Computed values

- Cd2ThS4 (space group Cmmm), on the lattice of Ca2ThS4: r²SCAN (remark: doubtful) average electronic part of the relative permittivity 6.715, isotropically averaged refractive index n(λ → ∞) 2.591
- cubic LiTiRhGe (space group F-43m, no. 216): MS1 (remark: doubtful) electron band mass 0.87 m₀
- tetragonal Mo3Cu2 (space group I4/mmm, no. 139): SevenNet-l3i5 (machine-learned potential) (remark: doubtful: it relaxed to a cell whose proportions differ from the given one's by over 8%; without LO-TO splitting) maximum zone-center phonon frequency (no LO-TO splitting) 218 1/cm
- orthorhombic BAlAs2 (space group Pmm2, no. 25), under biaxial strain of -1.5% in the (001) plane: r²SCAN cell volume per atom 18 Å³/atom
- tetragonal Na2TlPSe4 (space group I-42m, no. 121), at 6 gigapascals: r²SCAN lowest Γ-point phonon frequency excluding acoustic modes (imaginary reported as negative) -30.55 1/cm, average electronic part of the relative permittivity 6.511, isotropically averaged refractive index n(λ → ∞) 2.552, optical anisotropy Δn (ne − no) 0.147
- monoclinic CaPtAs2O8 (space group C2/m, no. 12): GGA-PBEsol (remark: without LO-TO splitting) maximum zone-center phonon frequency (no LO-TO splitting) 913 1/cm
- tetragonal Ag2ZnPbS4 (space group I-4, no. 82): DFT-LDA cell volume per atom 22 Å³/atom
- tetragonal Sc4HfTiIn6 (space group I4/mmm, no. 139): HSE (remark: doubtful: the cells may be in different spin or electronic states, so their differences needn't come from the stated change) DOS within ~0.4 eV of EF 0.409 states/eV per atom
- triclinic Ba2CuAgO8 (space group P1, no. 1): HSE cell volume per atom 15 Å³/atom
- B11 TiAu (space group P4/nmm): r²SCAN DOS within ~0.2 eV of EF 0.496 states/eV per atom, average vF 4.342 10⁵ m/s, directionally averaged bare plasma frequency 4.077 eV, basal-plane Drude plasma energy ħω_p 4.516 eV, Drude ħω_p (c-axis component) 3.011 eV, (ρλ)_avg over directions 14.07 10⁻¹⁶ Ω m²
- tetragonal CuMnAs (space group P4/nmm, no. 129), -3% biaxial strain in (001), no Poisson relaxation: GGA-PBEsol (remark: not the ground state) DOS within ~0.2 eV of EF 0.690 states/eV per atom, spin polarization around the Fermi energy -13.87 %, highest spin magnetic moment among all atomic sites 2.244 μ_B, E(ε) − E(0) 16.93 meV/atom, ⟨σ∥⟩ (tension positive) -6.768 GPa; vs expt.: CuMnAs (tetragonal Cu2Sb type, P4/nmm): ordered moment 3.6 μB (film, for Mn, 300 K, neutron diffraction)
- Pb3Nb2O8 (space group R-3m), on the lattice of Ba3Nb2O8: GGA-PBEsol (remark: without LO-TO splitting) maximum zone-center phonon frequency (no LO-TO splitting) 853 1/cm
- β-LiAl, under biaxial strain of +2.25% in the (110) plane: SOGGA cell volume per atom 16 Å³/atom
- Ti3C2Ge (space group P63/mmc): r²SCAN DOS within ~0.4 eV of EF 0.310 states/eV per atom
- monoclinic V4Ni (space group C2/m, no. 12), under biaxial strain of -1.5% in the (001) plane: r2SCAN+rVV10 DOS within ~0.2 eV of EF 1.135 states/eV per atom, E(ε) − E(0) 5.207 meV/atom, ⟨σ∥⟩ (tension positive) -4.114 GPa
- SrCaO2 (space group P4/mmm): AM05 computed electronic band gap 3.3 eV
- monoclinic BeMgCd2Te4 (space group Cm, no. 8): PET-OMAD-S (machine-learned potential) VRH shear modulus G 15.66 GPa, Young's modulus (Voigt–Reuss–Hill average) 41.77 GPa, maximum zone-centre vibrational frequency of the computational cell 433.9 1/cm, excess enthalpy over a mechanical mixture of Cm BeCd3Te4 and Cm BeMg3Te4 2.893 meV/atom, Poisson's ratio from the Hill-averaged bulk and shear moduli 0.333, aggregate compressional wave velocity VP 3.471 km/s
- Ba2CaZn3O3S3 (space group R3): MS1 computed direct gap Eg,dir 2.941 eV
- 3C-Ag, under biaxial strain of +1.5% in the (111) plane: HSEsol computed electronic band gap 0.0 eV; vs expt.: unstrained Ag (Fm-3m): band gap 0 eV (a metal, no gap)
- BP (space group P-6m2): DFT-LDA cell volume per atom 15 Å³/atom; vs expt.: BP (F-43m): volume 11.68 Å³/atom (diffraction)
- monoclinic CsPdBr3 (space group C2/m, no. 12), under biaxial strain of +4.5% in the (100) plane: GGA-PBEsol (remark: doubtful) average electronic part of the relative permittivity 3.767, isotropically averaged refractive index n(λ → ∞) 1.941
- cubic Cu2Ag (space group Fd-3m, no. 227): DFT-LDA enthalpy of formation 0.1 eV/atom
- orthorhombic IF3 (space group Cmc21, no. 36), at 2 gigapascals: rVV10 cell volume per atom 16 Å³/atom
- tetragonal Ag2GaScS4 (space group I-4, no. 82): DFT-LDA (remark: without LO-TO splitting) maximum zone-center phonon frequency (no LO-TO splitting) 375 1/cm